Simulation summary

## zincite (ZnO)
HSEsol results
theoretical min. direct gap: 2.307 eV
observed: band gap = 3.44 eV

## Al1 Nb6 Pt1 in Pm$\bar{3}$
MACE-MPA-0 (machine-learned potential) results
cell volume per atom: 18 Å^3/atom

## Pd2Si in P63/mmc, at 3 GPa
GGA-PBE results
cell volume per atom: 14 Å^3/atom
observed: Pd2Si (P-62m) at ambient pressure: volume = 13.94 Å³/atom (diffraction)

## wurtzite ZnS in P6$_{3}$mc, +1.5% axial strain in the [1$\bar{1}$00] direction
GGA-PBE results
cell volume per atom: 20 Å^3/atom
observed: unstrained ZnS (P63mc): volume = 19.81 Å³/atom (diffraction)

## BaCoFeAs2 in I-4m2
MACE-MPA-0 (machine-learned potential) results
elastic stiffness c44: 40.67 GPa

## Y2PdZnSn4 in P4/mmm, no. 123, on the lattice of Y2PdCdSn4
GGA-PBEsol results
average nearest-neighbour interatomic distance: 3.115 angstrom
mean Zn-site bond distance (CN = 12): 3.202 angstrom

## AgCrHfS4 in P2/m, +1.6% uniaxial strain along [100], other dimensions held
HSE03 results
net spin moment: 0.4 μB per atom

## sinoite (Si$_{2}$N$_{2}$O), +3% biaxial strain parallel to (001)
GGA-PBEsol results
remark: without LO-TO splitting
top zone-centre optical mode: 994 1/cm